{"compound": "Hf2ZrNi3PdAs4", "space_group": "#6", "method": "DFT-r2SCAN", "Hf 5d electron count per atom (filled states)": 3.1, "Hf 5d-band center vs. EF (occupied states) [eV]": -3.35, "Zr 4d electron count per atom (filled states)": 3.2, "Zr 4d-band center vs. EF (occupied states) [eV]": -3.05, "Ni 3d electron count per atom (filled states)": 8.9, "Ni 3d-band center vs. EF (occupied states) [eV]": -2.30}
{"compound": "Zr2CoPdZn", "space_group": "#11", "method": "DFT-r2SCAN", "ρλ figure of merit along the worst transport axis [×10⁻¹⁶ Ω m²]": 39.6}
{"compound": "K2CuCoF6", "space_group": "#123", "method": "r2SCAN+U", "principal component of the electric field gradient at the potassium site [×10²¹ V/m²]": -0.10, "EFG asymmetry parameter η at the K site": 0.38, "unsigned quadrupole coupling constant (QCC) of K [MHz]": 0.147, "highest pure quadrupole resonance frequency of potassium [MHz]": 0.075, "principal component of the electric field gradient at the copper site [×10²¹ V/m²]": 10.8, "EFG asymmetry parameter η at the Cu site": 0.00}
{"compound": "C19H16N2", "space_group": "P-1", "method": "r2SCAN+rVV10 shifted to the HSE06 gap", "index of refraction at 37° to the a-axis for a wavelength of 589 nm": 1.63, "refractive index at 589 nm for light polarized at 36° to b": 2.08, "refractive index at 589 nm for light polarized at 54° to b": 2.16}
{"compound": "Y2In3PuTe6", "space_group": "#12", "method": "r2SCAN+rVV10 shifted to the HSE06 gap", "calculated excess of the optical onset over the energy gap [eV]": 0.16, "direct absorption onset at α = 10 μm⁻¹ [eV]": 0.79, "coefficient of direct absorption for 589 nm light [per μm]": 9.1, "ideal solar conversion efficiency of a 0.5 micron thick PV cell without phonon-assisted absorption [%]": 16.1}
{"compound": "Sr2PtGa4Ge3", "space_group": "#115", "method": "DFT-r2SCAN", "imaginary part of the interband dielectric function at 3 eV": 16, "imaginary part of the interband dielectric function at 5 eV": 7.6}
{"compound": "Cs3Ba4(CO3)3F5", "space_group": "#186", "method": "DFT-r2SCAN", "enthalpy of formation [eV per atom]": -2.79}
{"compound": "CsFeO4", "space_group": "#62", "method": "r2SCAN+U", "energy above the convex hull [meV/atom]": 351, "ρ_calc [g cm⁻³]": 3.70}
{"compound": "CaCoN3", "space_group": "C2/m", "method": "DFT-r2SCAN", "energy separation to the next valence band of the same spin [eV]": 0.07}
{"compound": "Sc4Ge2N", "space_group": "#139", "method": "DFT-r2SCAN", "σ_abs/V for a small spherical nanoparticle in water at λ = 400–700 nm [μm²/μm³]": 15, "σ_abs/V for a small spherical nanoparticle in water at λ = 700–1350 nm [μm²/μm³]": 5.9}
{"compound": "Fe2(CO3)3", "space_group": "R3", "method": "r2SCAN+U", "dE_g/dP [meV/GPa]": 21.7, "calculated volumetric deformation potential of the energy gap [eV]": -1.26, "calculated volume deformation potential of the minimum direct band gap [eV]": -1.27, "normalized volume derivative of the magnetic moment, (V/M)(dM/dV)": 0.04, "bulk modulus of elasticity [GPa]": 58.0}
{"compound": "Bi4CdSe7", "space_group": "P-3m1", "method": "r2SCAN+rVV10 shifted to the HSE06 gap", "refractive index extrapolated to infinite wavelength": 3.88, "ion-clamped dielectric constant": 15.1, "589 nm refractive index": 5.27, "long-wavelength birefringence": 0.153, "birefringence value (Δn) at λ = 589 nm": 0.475, "direct absorption onset at α = 1 μm⁻¹ [eV]": 1.34}
{"compound": "LaNi6Ge4", "space_group": "#187", "method": "DFT-r2SCAN", "lightness in the CIE L*a*b* color space": 75, "CIELAB red-green coordinate a*": 4, "yellowness (b*)": 5, "chroma C*": 6}
{"compound": "Nb4InC2As", "space_group": "#187", "method": "DFT-r2SCAN", "plasma energy ħω_p [eV]": 4.14, "Fermi velocity vF (rms) [×10⁵ m/s]": 4.91, "figure of merit ρ0λ [×10⁻¹⁶ Ω m²]": 15.0, "lowest plasma frequency ωp [eV]": 2.56, "highest plasma frequency ωp in any direction [eV]": 4.73, "product of bulk resistivity and mean free path (ρ0λ) along the optimal axis [×10⁻¹⁶ Ω m²]": 11.6}
{"compound": "KP4N7", "space_group": "#62", "method": "DFT-r2SCAN", "me* [m0]": 0.87}
{"compound": "Mg10AuBi4", "space_group": "#87", "method": "r2SCAN+rVV10", "shear modulus [GPa]": 6.7, "Young's modulus (Y) [GPa]": 19.0, "Poisson ratio (ν)": 0.42, "ρ_calc [g cm⁻³]": 5.29, "bulk modulus of elasticity [GPa]": 40.3, "universal elastic anisotropy index": 1.5}
{"compound": "ThOTe", "space_group": "P4/nmm", "method": "DFT-HSE06", "calculated Eg^dir [eV]": 1.42, "calculated band-gap energy (incl. SOC) [eV]": 1.06, "calculated min. direct gap (incl. SOC) [eV]": 1.06, "experiment": "optical gap = 1.45 eV (at an unstated temperature, by optical absorption, on a single crystal)"}
{"compound": "MgAu4Zn2Sn", "space_group": "#166", "method": "DFT-r2SCAN", "unscreened Drude ħω_p [eV]": 7.80, "minimum principal-axis bare plasma energy ħω_p,min [eV]": 7.63, "first (lowest) plasmon energy [eV]": 10.64, "−ε1/ε2 at 633 nm": 1.7, "percentage of solar radiation absorbed by an opaque slab [%]": 16, "VLT (10 nm film) [%]": 23}
{"compound": "Sr2Rh2Ga", "space_group": "#15", "method": "DFT-r2SCAN", "Rh 4d electron count per atom (filled states)": 8.7, "Rh 4d-band center vs. EF (occupied states) [eV]": -1.83, "Ga 4s electron count per atom (filled states)": 1.4, "Ga 4s-band center vs. EF (occupied states) [eV]": -6.41, "Ga 4p electron count per atom (filled states)": 2.3, "Ga 4p-band center vs. EF (occupied states) [eV]": -2.56}
{"compound": "Y4Co2InGe4", "space_group": "#12", "method": "DFT-r2SCAN", "dNN(Co–Ge) [Å]": 2.40, "dNN(In–Ge) [Å]": 2.91, "dNN(Y–Ge) [Å]": 2.93}
{"compound": "Sc2Ir12P7", "space_group": "P-6", "method": "DFT-r2SCAN", "ρλ figure of merit along the worst transport axis [×10⁻¹⁶ Ω m²]": 47.1}
{"compound": "TaFe4Sn", "space_group": "#216", "method": "DFT-r2SCAN", "spectral reflectance R(λ) at 450 nm [%]": 52, "spectral reflectance R(λ) at 550 nm [%]": 58, "spectral reflectance R(λ) at 633 nm [%]": 56, "spectral reflectance R(λ) at 650 nm [%]": 55}
{"compound": "MgMn4S6", "space_group": "#2", "method": "DFT-r2SCAN", "electronic density of states at the Fermi level N(EF) [per eV per atom]": 0.12}
{"compound": "Nb6RuAl", "space_group": "#200", "method": "DFT-r2SCAN", "plasma energy ħω_p [eV]": 3.52, "Fermi velocity vF (rms) [×10⁵ m/s]": 3.35, "figure of merit ρ0λ [×10⁻¹⁶ Ω m²]": 14.2}
{"compound": "FrAuS", "space_group": "#63", "method": "r2SCAN+rVV10", "electron effective mass along [001] [m0]": 0.28, "electron effective mass along b [m0]": 0.44, "electron effective mass along a [m0]": 1.2}
{"compound": "K2TeO4", "space_group": "#70", "method": "DFT-r2SCAN", "calculated bandgap energy [eV]": 3.48}
{"compound": "Cu2TiIn", "space_group": "#194", "method": "DFT-r2SCAN", "In 5p electron count per atom (filled states)": 2.8, "In 5p-band center vs. EF (occupied states) [eV]": -3.20}
{"compound": "BaPdAg2Ga4", "space_group": "R-3m", "method": "DFT-r2SCAN", "imaginary part of the interband dielectric function at 0.5 eV": 60, "imaginary part of the interband dielectric function at 0.75 eV": 38, "imaginary part of the interband dielectric function at 1 eV": 29, "imaginary part of the interband dielectric function at 1.25 eV": 19, "imaginary part of the interband dielectric function at 1.5 eV": 16, "imaginary part of the interband dielectric function at 2 eV": 18}
{"compound": "Y2CoSn2", "space_group": "#12", "method": "DFT-r2SCAN", "mean atomic volume [Å^3/atom]": 23.5}
{"compound": "Cs2NpSe4", "space_group": "#139", "method": "DFT-HSE06", "calculated bandgap Eg for a single spin orientation [eV]": 2.76}
{"compound": "IrBiP", "space_group": "#14", "method": "DFT-r2SCAN", "elastic tensor component C46 [GPa]": -25.4}
{"compound": "SrMgIr", "space_group": "Pnma", "method": "DFT-r2SCAN", "mean atoms-in-molecules (AIM) basin volume for Sr [Å^3]": 19.0, "mean atoms-in-molecules (AIM) basin volume for Mg [Å^3]": 7.5, "mean atoms-in-molecules (AIM) basin volume for Ir [Å^3]": 42.1}